Computed values

DFT-LDA gives ordered Hf0.75Zr0.25O2 in Cmmm (remark: doubtful: it includes the strain energy of another functional's geometry) an E_form of -3.84 eV per atom.

AM05 predicts that CsPt2S3 in R-3m (remark: doubtful: it includes the strain energy of another functional's geometry) has an E_form of -0.68 eV per atom.

DFT (PBEsol) predicts that the Ir-Co-Al compound IrCo4Al7 in Pmmm (remark: doubtful: it includes the strain energy of another functional's geometry) has an E_form of -0.32 eV per atom.

r2SCAN meta-GGA predicts that Mg3SeTe2 in Imm2 (remark: doubtful: it includes the strain energy of another functional's geometry) has an E_form of -1.18 eV per atom.

PW91 gives BiSbSeTe2 in Cm (remark: doubtful: it includes the strain energy of another functional's geometry) an E_form of -0.20 eV per atom.

DFT (PBEsol) predicts that 3C-SiC (remark: doubtful: it includes the strain energy of another functional's geometry) has an E_form of -0.27 eV per atom. In experiments on it, the formation enthalpy is -62.7 kJ/mol (3C, 298 K).

DFT (PBEsol) gives Au3Sb4Sn2 in P-3m1 an E_form of -0.03 eV per atom.

PET-OMat-S (machine-learned potential) gives WReS3Se in P3m1 (remark: doubtful: it includes the strain energy of another functional's geometry) an E_form of -0.45 eV per atom.

DFT-LDA gives B20 CoGe in P213 an E_form of -0.34 eV per atom.

PET-MAD-S 1.6 (machine-learned potential) predicts that Ti2HfCN2 in C2/c has an E_form of -1.71 eV per atom.

SevenNet-l3i5+D3(BJ) (machine-learned potential) predicts that lanthanum scandium tantalum oxide (LaScTa2O8) in P2 has an E_form of -3.22 eV per atom.

DFT (PBEsol) predicts that CrTaO4 in Pmn21 has an E_form of -2.35 eV per atom.

DFT-LDA predicts that InTaCl8 in P2 (remark: doubtful: it relaxed to a cell whose proportions differ from the given one's by over 8%) has an E_form of -1.38 eV per atom.

DFT (PBE) gives Cu2MgHfO4 in P-3m1 an E_form of -1.77 eV per atom.

DFT (PBE) gives wurtzite BeSe in P63mc an E_form of -0.79 eV per atom.

DFT (PBE) predicts that a nanosheet of tin molybdenum sulfide (SnMoS4) has an E_form of -0.31 eV per atom.

MACE-MPA-0 (machine-learned potential) predicts that ZrTiSi2O8 in P1 has an E_form of -3.07 eV per atom.

r2SCAN meta-GGA predicts that wurtzite LiF in P63mc has an E_form of -3.19 eV per atom. Experiment gives LiF (Fm-3m) a formation enthalpy of -616.9 kJ/mol (298 K, NIST-JANAF thermochemical tables).

r2SCAN meta-GGA predicts that Au2BiSbS4 in Cc (remark: doubtful: it includes the strain energy of another functional's geometry) has an E_form of -0.21 eV per atom.

DFT (PBE) predicts that ordered Ga0.25Al0.75N in Pm (Pm configuration, 33% heteroatomic pairs) has an E_form of -1.17 eV per atom.

DFT (PBEsol) predicts that ordered W0.5Mo0.5O3 in P4/nmm (remark: doubtful: it includes the strain energy of another functional's geometry) has an E_form of -2.08 eV per atom.

SevenNet-0 (machine-learned potential) gives Cr4C3N in Pm-3m (remark: not the ground state) an E_form of -0.10 eV per atom.

LAK gives TaMoS3Se in P3m1 (remark: doubtful: it includes the strain energy of another functional's geometry) an E_form of -0.97 eV per atom.

DFT (PBE) predicts that HfZrN2 in C2/m (C2/m order) (remark: doubtful: it includes the strain energy of another functional's geometry) has an E_form of -1.85 eV per atom.

DFT (PBEsol) gives GeGaSbS4 in I-4m2 an E_form of -0.27 eV per atom.

PET-MAD-S 1.6+D3(BJ) (machine-learned potential) predicts that magnesium fluoride (MgF2) in Imma (starting from the Imma phase) has an E_form of -3.69 eV per atom. As measured, MgF2 (P42/mnm) has a formation enthalpy of -1123.4 kJ/mol (298 K).

SevenNet-0+D3(BJ) (machine-learned potential) predicts that Bi4O4Cl3Br in Amm2 has an E_form of -1.43 eV per atom.

PET-MAD-S 1.6 (machine-learned potential) predicts that YPt2PbP in P4/nmm has an E_form of -0.67 eV per atom.

SCAN predicts that hafnium niobium nitride (HfNbN2) in P-6m2 (remark: doubtful: it includes the strain energy of another functional's geometry) has an E_form of -1.60 eV per atom.

r2SCAN meta-GGA predicts that ZrCo6Si6 in P6/mmm has an E_form of -0.48 eV per atom.

PET-OMat-S (machine-learned potential) predicts that magnesium silver phosphide (MgAgP) in P-62m has an E_form of -0.29 eV per atom.

PET-OMat-S (machine-learned potential) gives scandium aluminum arsenide (Sc2AlAs3) in P-6m2 an E_form of -0.84 eV per atom.